DFT results

As measured, unstrained PbS0.5Se0.5 (alloy, Fm-3m) has a band gap of 0.33 eV (300 K). When Pb2SSe (P4/nmm) (+1.5% shear strain between [100] and [001]) is calculated with DFT-HSE06, the calculated band gap is 0.81 eV.

When rhombohedral ZrAl<sub>2</sub>BaO<sub>6</sub> (R32) (at p = 4 GPa) is calculated with HSE06@PBE, the calculated band gap is 4.98 eV.

We ran DFT-PBEsol on In2AlN3 (P3m1) (+1% biaxial strain in the (10-10) plane) (remark: doubtful: the gap is so narrow that the bands may be crossed or inverted) and found that its calculated band gap is 0.09 eV.

In experiments on Si0.5Ge0.5 (alloy, amorphous), the optical gap is 1.43 eV (film, hydrogenated a-Si,Ge:H, about 50 at.% Ge, magnetron sputtered, Tauc plot). We ran DFT-HSE06 on SiGe (P3m1) and found that its calculated band gap is 1.23 eV.

We ran DFT (LDA) on Ga4TeSe2S (R3m) (-2.25% uniaxial strain along [11-20]) (remark: doubtful: the gap is so narrow that the bands may be crossed or inverted) and found that its calculated band gap is 0.04 eV.

When rhombohedral scandium orthoaluminate (R3c) is calculated with rSCAN, the calculated band gap is 5.22 eV.

When orthorhombic Bi<sub>2</sub>Na<sub>2</sub>SO<sub>3</sub> (Imm2) (at p = 1 GPa) is calculated with rev-vdW-DF2, the calculated band gap is 1.55 eV.

In the lab, unstrained TiO2 (rutile, P42/mnm) shows a band gap of 3.1 eV (bulk). When rutile (titanium(IV) oxide) (strained +1.5% in shear between [001] and [100]) is calculated with DFT-PBE, the calculated band gap is 1.85 eV.